{"compound": "Cd₃AgAu₃Co", "space_group": "P4mm, #99", "system": "[001] axis strained uniaxially by -1.6%", "method": "GGA-PBE", "near-Fermi-level density of states (DOS, window half-width ≈ 0.2 eV) [states/eV per atom]": 0.556, "near-E_F spin polarization [%]": -47.99, "maximum local spin moment [μB]": 1.527, "energy relative to the unstrained structure [meV/atom]": 0.468, "σ (uniaxial, tension positive) [GPa]": -0.485}
{"compound": "NaCl-type hafnium carbide", "system": "[001] axis strained uniaxially by +2%", "method": "PBE+SOC", "near-Fermi-level density of states (DOS, window half-width ≈ 0.2 eV) [states/eV per atom]": 0.133}
{"compound": "SnCdHg₄Sr₂", "space_group": "R3̄m, #166", "method": "GGA-PBE", "near-Fermi-level density of states (DOS, window half-width ≈ 0.2 eV) [states/eV per atom]": 0.493, "VRH shear modulus G [GPa]": 7.53, "E_VRH [GPa]": 21.01, "elastic stiffness c11 [GPa]": 43.88, "elastic stiffness c12 [GPa]": 28.59, "elastic stiffness c13 [GPa]": 24.40}
{"compound": "LaCd₄Ba", "space_group": "F4̄3m, #216", "method": "GGA-PBEsol", "near-Fermi-level density of states (DOS, window half-width ≈ 0.2 eV) [states/eV per atom]": 0.685}
{"compound": "Ge₃Sn", "space_group": "P3m1, #156", "method": "TPSS", "near-Fermi-level density of states (DOS, window half-width ≈ 0.2 eV) [states/eV per atom]": 0.170}
{"compound": "Nb (niobium)", "space_group": "Fm3̄m, #225", "method": "GGA-PBE", "near-Fermi-level density of states (DOS, window half-width ≈ 0.2 eV) [states/eV per atom]": 1.531, "average electron speed at the Fermi level [10⁵ m/s]": 4.883}
{"compound": "L10 NiPt", "space_group": "P4/mmm", "method": "RPBE", "near-Fermi-level density of states (DOS, window half-width ≈ 0.2 eV) [states/eV per atom]": 1.498, "average electron speed at the Fermi level [10⁵ m/s]": 3.250, "near-E_F spin polarization [%]": -63.75, "maximum local spin moment [μB]": 0.834, "observed": "Ni0.5Pt0.5 (alloy, Fm-3m): ordered moment 0.28 μB (for Ni, magnetic diffuse neutron scattering)"}
{"compound": "PdNiPt₂Ge₂Si₂", "space_group": "Pm, #6", "system": "+4.5% [100]/[001] shear strain", "method": "GGA-PBEsol", "near-Fermi-level density of states (DOS, window half-width ≈ 0.2 eV) [states/eV per atom]": 0.296, "energy relative to the unstrained structure [meV/atom]": 9.490, "τ [GPa]": 4.557}
{"compound": "InBSF₄", "space_group": "F4̄3m, #216", "method": "GGA-PBE", "remark": "doubtful", "near-Fermi-level density of states (DOS, window half-width ≈ 0.2 eV) [states/eV per atom]": 0.097}
{"compound": "Co₂SrAs₂", "space_group": "I4/mmm, #139", "system": "+4.5% [001]/[110] shear strain", "method": "r²SCAN", "near-Fermi-level density of states (DOS, window half-width ≈ 0.2 eV) [states/eV per atom]": 0.555, "near-E_F spin polarization [%]": 21.79, "maximum local spin moment [μB]": 0.626}
{"compound": "SnAuInLi", "space_group": "F4̄3m, #216", "method": "optB88-vdW", "near-Fermi-level density of states (DOS, window half-width ≈ 0.2 eV) [states/eV per atom]": 0.460, "average electron speed at the Fermi level [10⁵ m/s]": 8.637}
{"compound": "TiWAgCu", "space_group": "P4mm", "method": "RPBE", "near-Fermi-level density of states (DOS, window half-width ≈ 0.2 eV) [states/eV per atom]": 1.036, "average electron speed at the Fermi level [10⁵ m/s]": 2.668}
{"compound": "TiBiLa₂O₆", "space_group": "P4/mmm, #123", "system": "at p = 8 GPa", "method": "r²SCAN", "remark": "doubtful", "near-Fermi-level density of states (DOS, window half-width ≈ 0.2 eV) [states/eV per atom]": 0.457}
{"compound": "zinc-blende SnGe", "method": "PBEsol+SOC", "remark": "doubtful", "near-Fermi-level density of states (DOS, window half-width ≈ 0.2 eV) [states/eV per atom]": 0.067}
{"compound": "InBe₃", "space_group": "P6̄m2, #187", "method": "GGA-PBE", "near-Fermi-level density of states (DOS, window half-width ≈ 0.2 eV) [states/eV per atom]": 0.316, "average electron speed at the Fermi level [10⁵ m/s]": 8.028}
{"compound": "CuCrO₄ (copper(II) chromate)", "system": "nanosheet", "method": "WC", "near-Fermi-level density of states (DOS, window half-width ≈ 0.2 eV) [states/eV per atom]": 0.429, "near-E_F spin polarization [%]": 30.57}
{"compound": "Zr2SnO3", "space_group": "P-6m2", "method": "PW91", "near-Fermi-level density of states (DOS, window half-width ≈ 0.2 eV) [states/eV per atom]": 0.524}
{"compound": "PbCoH₃", "space_group": "Cmcm, #63", "system": "(010) in-plane biaxial strain of -1.2%", "method": "rVV10", "near-Fermi-level density of states (DOS, window half-width ≈ 0.2 eV) [states/eV per atom]": 0.467, "energy relative to the unstrained structure [meV/atom]": 1.484, "mean biaxial stress (tension positive) [GPa]": -1.685}
{"compound": "TiVO4", "system": "sheet, -0.8% biaxial strain in its plane", "method": "GGA-PBEsol", "near-Fermi-level density of states (DOS, window half-width ≈ 0.2 eV) [states/eV per atom]": 0.547, "near-E_F spin polarization [%]": 99.75, "maximum local spin moment [μB]": 0.742, "energy relative to the unstrained structure [meV/atom]": 1.968, "average in-plane stress (tensile positive) [N/m]": -1.524}
{"compound": "TiAs (titanium arsenide)", "space_group": "P6₃/mmc, #194", "method": "GGA-PBE", "near-Fermi-level density of states (DOS, window half-width ≈ 0.2 eV) [states/eV per atom]": 0.432}
{"compound": "TaWGe₂Si₂", "space_group": "P4mm, #99", "method": "LAK", "near-Fermi-level density of states (DOS, window half-width ≈ 0.2 eV) [states/eV per atom]": 0.207}
{"compound": "delta′-niobium nitride", "method": "DFT-LDA", "near-Fermi-level density of states (DOS, window half-width ≈ 0.2 eV) [states/eV per atom]": 0.203, "average electron speed at the Fermi level [10⁵ m/s]": 4.751}
{"compound": "CuW", "space_group": "Pmma, #51", "method": "r²SCAN", "near-Fermi-level density of states (DOS, window half-width ≈ 0.2 eV) [states/eV per atom]": 0.557, "average electron speed at the Fermi level [10⁵ m/s]": 4.888}
{"compound": "WTaCSi", "space_group": "R3m, #160", "system": "+2% biaxial strain parallel to (0001), zero out-of-plane strain", "method": "GGA-PBE", "near-Fermi-level density of states (DOS, window half-width ≈ 0.2 eV) [states/eV per atom]": 0.735, "average electron speed at the Fermi level [10⁵ m/s]": 4.043, "energy relative to the unstrained structure [meV/atom]": 13.98, "mean biaxial stress (tension positive) [GPa]": 8.167}
{"compound": "Au2GaAl3", "space_group": "Pmmm", "method": "r²SCAN", "near-Fermi-level density of states (DOS, window half-width ≈ 0.2 eV) [states/eV per atom]": 0.363}
{"compound": "211 MAX phase AlZr₂C", "method": "GGA-PBE", "near-Fermi-level density of states (DOS, window half-width ≈ 0.2 eV) [states/eV per atom]": 0.327}
{"compound": "CuCoTi₂", "space_group": "P4/mmm, #123", "system": "[100] axis strained uniaxially by -1%", "method": "r²SCAN", "near-Fermi-level density of states (DOS, window half-width ≈ 0.2 eV) [states/eV per atom]": 1.079, "average electron speed at the Fermi level [10⁵ m/s]": 2.689, "energy relative to the unstrained structure [meV/atom]": 0.667, "σ (uniaxial, tension positive) [GPa]": -1.561}
{"compound": "TaBaS₃", "space_group": "P6₃/mmc, #194", "method": "GGA-PBEsol", "near-Fermi-level density of states (DOS, window half-width ≈ 0.2 eV) [states/eV per atom]": 0.287, "VRH shear modulus G [GPa]": 14.78, "E_VRH [GPa]": 40.82, "elastic stiffness c11 [GPa]": 91.50, "elastic stiffness c12 [GPa]": 38.32, "elastic stiffness c13 [GPa]": 23.77}
{"compound": "Y₂C₂IBr", "system": "nanosheet, +1.5% in-plane uniaxial strain perpendicular to the shortest lattice vector", "method": "GGA-PBE", "remark": "doubtful: the k-mesh, or the interpolation on it, may be too coarse", "near-Fermi-level density of states (DOS, window half-width ≈ 0.2 eV) [states/eV per atom]": 0.320}
{"compound": "MoTaSe₄", "system": "nanosheet, +1.2% in-plane biaxial strain", "method": "GGA-PBEsol", "near-Fermi-level density of states (DOS, window half-width ≈ 0.2 eV) [states/eV per atom]": 0.559, "energy relative to the unstrained structure [meV/atom]": 3.065, "average in-plane stress (tensile positive) [N/m]": 1.447}
{"compound": "PbSi2C2Sn", "space_group": "P3m1", "method": "r²SCAN", "near-Fermi-level density of states (DOS, window half-width ≈ 0.2 eV) [states/eV per atom]": 0.293}
{"compound": "Al₃NiRhCo", "space_group": "P4mm, #99", "method": "GGA-PBEsol", "near-Fermi-level density of states (DOS, window half-width ≈ 0.2 eV) [states/eV per atom]": 0.450, "near-E_F spin polarization [%]": 12.04, "maximum local spin moment [μB]": 0.414, "orientationally averaged unscreened plasma frequency [eV]": 4.625, "intraband plasma energy for polarisation parallel to the basal plane [eV]": 4.843, "directionally averaged resistivity–mean free path product [10⁻¹⁶ Ω m²]": 12.33}